First-principles data

| formula | space group | theory | remark | volume per atom [A^3/atom] | measured |
|---|---|---|---|---|---|
| hexagonal La$_{6}$ZnBi$_{2}$ | P$\bar{6}$2m, No. 189 | r2SCAN meta-GGA | - | 33.2 | - |
| Fr3Sb | I4/mmm | r2SCAN meta-GGA | - | 52.8 | - |
| UGeO4 | I41/a | DFT (PBEsol) | - | 11.9 | volume = 12.09 Å³/atom (diffraction) |
| cubic Ta$_{3}$NbC$_{4}$ | Pm$\bar{3}$m, No. 221 | DFT (PBEsol) | - | 11.0 | - |
| tetragonal CoNiAgAl$_{3}$ | I4/mmm, No. 139 | HSE06 hybrid DFT | - | 13.1 | - |
| triclinic Mg$_{4}$ZrTi$_{3}$O$_{12}$ | P$\bar{1}$, No. 2 | DFT (PBEsol) | - | 10.2 | - |
| orthorhombic gallium vanadate | Cmcm, No. 63 | CHGNet 0.3.0 (machine-learned potential) | - | 12.1 | - |
| WPdSi | Pnma | r2SCAN meta-GGA | doubtful: it relaxed to a cell whose proportions differ from the given one's by over 8% | 14.5 | - |
| tetragonal MnRu$_{5}$Al$_{10}$ | I4mm, No. 107 | DFT (PBEsol) | - | 13.5 | - |
| orthorhombic SrZn$_{2}$GaGe | Fmm2, No. 42 | DFT (PBEsol) | - | 19.6 | - |
| triclinic lithium cadmium borate | P$\bar{1}$, No. 2 | DFT (PBEsol) | - | 10.9 | volume = 10.99 Å³/atom (diffraction) |
| trigonal TlMnAsI$_{6}$ | P312, No. 149 | DFT (PBEsol) | - | 38.2 | - |
| changchengite (IrBiS) | - | DFT (PBEsol) | - | 19.2 | - |
| rhombohedral Mg$_{2}$SeI$_{2}$ | R$\bar{3}$m, No. 166 | r2SCAN+D3(BJ) | - | 28.0 | - |
| cubic NbIrPb | F$\bar{4}$3m, No. 216 | HSE06 hybrid DFT | - | 20.4 | - |
| tetragonal Ag$_{2}$PdCd | P4/mmm, No. 123 | r2SCAN meta-GGA | - | 17.1 | - |
| MnFeS2 | P-4m2 | rVV10 | doubtful | 18.0 | - |
| BaGe2 | Cmmm | r2SCAN meta-GGA | - | 28.6 | BaGe2 (I41/amd): volume = 27.76 Å³/atom (diffraction) |
| orthorhombic TaNbN$_{2}$ | Imm2, No. 44 | SevenNet-l3i5 (machine-learned potential) | - | 11.0 | - |
| orthorhombic IrCoRhAl$_{4}$ | Amm2, No. 38 | MACE-MPA-0 (machine-learned potential) | - | 14.4 | - |
| Ti5Co3Al2 | P4/mmm | DFT (PBEsol) | doubtful: it relaxed to a cell whose proportions differ from the given one's by over 8% | 14.0 | - |
| triclinic AlGaP$_{2}$Te$_{4}$Se$_{4}$ | P1, No. 1 | HSE06 hybrid DFT | - | 30.8 | - |
| Ba4CuAgAu2O8 | I4/mmm | MACE-MPA-0 (machine-learned potential) | - | 18.4 | - |
| monoclinic Pb$_{6}$S$_{2}$Te$_{3}$Se | C2, No. 5 | PET-MAD-S 1.6 (machine-learned potential) | - | 31.4 | - |
| rhombohedral MgLu$_{2}$TiO$_{6}$ | R$\bar{3}$, No. 148 | DFT (PBEsol) | - | 11.4 | - |
| orthorhombic KNaPdS$_{2}$ | Cmc2$_{1}$, No. 36 | DFT (PBEsol) | - | 21.9 | - |
| orthorhombic Cd$_{3}$HgTe$_{4}$ | Amm2, No. 38 | Stillinger-Weber (force field) | - | 36.7 | - |
| trigonal CsLaSnF$_{6}$ | P321, No. 150 | DFT (PBEsol) | - | 17.1 | - |
| Hf2ZrCoCu2Al3 | Amm2 | MACE-MPA-0 (machine-learned potential) | - | 16.1 | - |
| BaZrO3 | Imma | DFT (PBEsol) | - | 14.6 | BaZrO3 (Pm-3m): volume = 14.73 Å³/atom (diffraction) |
| tetragonal Sr$_{4}$Zn$_{4}$Bi$_{3}$AsF$_{4}$ | I4mm, No. 107 | SevenNet-0 (machine-learned potential) | - | 23.0 | - |
| monoclinic Hf$_{2}$S$_{3}$Se | Pm, No. 6 | rVV10 | - | 23.6 | - |